r2SCAN predicts that orthorhombic In2Zr3HfMg2 [Fmmm, orthorhombic] has a theoretical energy band gap of 0.00 eV.
PBEsol+DMFT gives tetragonal RuHf2 [P4/mmm, tetragonal] a theoretical energy band gap of 0.00 eV.
HSE12s predicts that a (100)-oriented monoclinic Au5InSb2 surface [P2_1/m, monoclinic] (9.7 Å thin film) has a theoretical energy band gap of 0.00 eV.
HSE06+D3(BJ) predicts that a freestanding sheet of monoclinic SnHfSSe3 [Pm, monoclinic] (1L) has a theoretical energy band gap of 0.55 eV.
HISS gives rhombohedral ErRbO2 [R-3m, rhombohedral] a theoretical energy band gap of 5.71 eV.
HSE06 gives a (101)-oriented film of CuIrRu (thickness of about 10 Å, with substitution of the outermost Cu by Ni) a theoretical energy band gap of 0.00 eV.
r²SCAN+D3(BJ) predicts that the (001) surface of Na3ScF6 [P21/c] (8.1 Å film) has a theoretical energy band gap of 7.30 eV.
HSE06 predicts that a (001)-oriented cubic YbB12 surface [Fm-3m, cubic] (11.2 Å thin film) (remark: 4f levels left out) has a theoretical energy band gap of 0.00 eV. In the lab, bulk YbB12 (cubic, NaCl-type arrangement of Yb and B12 cubo-octahedra, Fm-3m) shows a band gap of 0.01 eV (single crystal, dc resistivity).
PBEsol gives the (10-10) surface of C14 HfFe2 [P63/mmc] (12.6 Å film) a theoretical energy band gap of 0.00 eV.
HSE06 gives rock-salt AlN a theoretical energy band gap of 6.09 eV. As measured, AlN (2H, P63mc) has a band gap of 6.2 eV (300 K).
HISS predicts that the (11-20) surface of CdAlSbS [R3m] (4.3 Å film) has a theoretical energy band gap of 3.12 eV.
rSCAN gives monoclinic Ta2ScYO8 [C2, monoclinic] a theoretical energy band gap of 4.29 eV.
HISS+SOC predicts that a (100)-oriented tetragonal Y2Sb surface [I4/mmm, tetragonal] (4.4 Å thin film) has a theoretical energy band gap of 0.00 eV.
AM05 predicts that tetragonal InPd6Hf [P4/mmm, tetragonal] has a theoretical energy band gap of 0.00 eV.
HSE06 predicts that a (100)-oriented tetragonal CuRh2W surface [I4/mmm, tetragonal] (3.9 Å thin film) has a theoretical energy band gap of 0.00 eV.
r2SCAN gives the (11-20) surface of Cd2Zn2S3Te [R3m] (4.0 Å film) a theoretical energy band gap of 2.83 eV.
HSE06 gives Nb2VO6 [C2/m] a theoretical energy band gap of 2.08 eV.
r2SCAN predicts that the (100) surface of Fr2AgAuCl6 [I4/mmm] (3.6 Å film) has a theoretical energy band gap of 1.56 eV.
SOGGA gives TaTiP2 [Pc] a theoretical energy band gap of 0.00 eV.
HSE06 predicts that monoclinic WCaO4 [P2/c, monoclinic] has a theoretical energy band gap of 5.07 eV.
HSE06 gives tetragonal NbRbAsO5Cl [P4/nmm, tetragonal] a theoretical energy band gap of 4.92 eV.
HSE06 gives a (001)-oriented monoclinic AgMgF4 surface [P2_1/c, monoclinic] (13.5 Å thin film) a theoretical energy band gap of 0.00 eV.
HSE06 gives a (101)-oriented tetragonal K2SCl4Br2 surface [I4/m, tetragonal] (22.7 Å thin film) a theoretical energy band gap of 2.63 eV.
OFR2 gives tetragonal RhY2Si2 [P4/mbm, tetragonal] a theoretical energy band gap of 0.00 eV.